Computed values

Co₃Ga₂Al₂ in R-3m, no. 166
functional: BEEF-vdW
density of states N(E) averaged over approximately EF ± 0.2 eV: 0.701 states/eV per atom

LaNi₄Zn₂ in I4/mmm, no. 139
functional: HSE06
remark: doubtful: it includes the strain energy of another functional's geometry
E_f: -0.21 eV per atom

beta-TeO₃
functional: sX-LDA
calculated max. energy gap near EF: 2.708 eV
calculated energy separation between the highest filled and lowest empty states: 2.708 eV
experimental value: optical gap = 3.1 eV (at an unstated temperature, by diffuse reflectance)

CaCrO₃, (001)-oriented film, ≈8 Å thick, O → Se substitution at the outermost O sites
functional: PBEsol
work function: 4.94 eV

(110)-oriented RuIr₅ surface in P4/mmm, no. 123, d_slab = 7.6 Å
functional: LDA
work function: 5.54 eV

PdAuAg, (100)-oriented film, thickness ≈ 9 Å, indices referred to the ordered cell, Cu substituted for the outermost Ag
functional: HSE06
work function: 4.87 eV

BaFeRhP₂ in I-4m2, no. 119
functional: vdW-DF-cx
density of states N(E) averaged over approximately EF ± 0.4 eV: 0.530 states/eV per atom

ZrTiAs₂ in P6₃mc, no. 186
functional: PET-MAD-S 1.6 (machine-learned potential)
bulk modulus K: 108 GPa